Calculated properties

We ran DFT-HSE06 on CaZnSbH (R3m) and found that its computed direct gap Eg,dir is 1.800 eV.
We ran DFT-PBEsol on the barium lanthanum arsenide BaLaAs (Fmmm) (remark: doubtful: it relaxed to a cell whose proportions differ from the given one's by over 8%) and found that its density of electronic states g(E) within roughly 0.4 eV on either side of the Fermi level is 0.957 states/eV per atom, its Hill-averaged shear modulus GH is 17.12 GPa, its modulus of elasticity (Hill average) is 44.71 GPa, its ν (Hill average) is 0.306, its longitudinal sound velocity vl (polycrystalline) is 3.162 km/s and its polycrystalline transverse sound velocity is 1.672 km/s.
We ran DFT-r2SCAN on Fe_{Co} (6-fold site) in Sc3Co7Ga2 intermetallic (C2/m) (1 in 21) and found that its density of electronic states g(E) within roughly 0.4 eV on either side of the Fermi level is 0.793 states/eV per atom, its spin polarisation near the Fermi level is -46.04 %, its total spin magnetic moment of the cell is 27.64 μB and its highest spin moment of any atom is 2.784 μB.
When vacancy-ordered double perovskite Cs2TeCl6 (Fm-3m) is calculated with DFT-HSE06, the computed E_gap is 3.5 eV. Experiment gives it an optical gap of 3.15 eV (powder, 300 K, UV-vis absorption).
We ran HISS on MgAg3ZnGa intermetallic (P2_1/m) and found that its density of electronic states g(E) within roughly 0.4 eV on either side of the Fermi level is 0.208 states/eV per atom.
When In3Ga4As2Sb5 (P1) is calculated with DFT-HSE06, the computed energy of the lowest unoccupied state relative to the highest occupied state is 0.158 eV.
When neutral Al_{i} in Ag5Al intermetallic (P4/mmm) (24-atom cell, Ag-rich) is calculated with r2SCAN+D3(BJ), the defect formation energy is 2.8 eV.
When In4As3PS8Se8 (C2) is calculated with DFT-HSE06, the computed E_gap is 2.4 eV.
When Rb5Cl4I (C2/m) is calculated with DFT-PBEsol, the CBM effective mass is 0.39 m_0.
We ran DFT-HSE06 on a (001)-oriented film of Pd2Au4In3 intermetallic (about 8 Å thick (on the ordered crystal's own axes), with Ga for the outermost In) and found that its work function φ is 4.7 eV.
We ran HSE12s on LiMnPt2Sn2 (P-4m2) and found that its computed E_gap is 0.0 eV.
We ran DFT-r2SCAN on Zr2ZnIn intermetallic (Pmmm) and found that its V/N is 20 Å³/atom.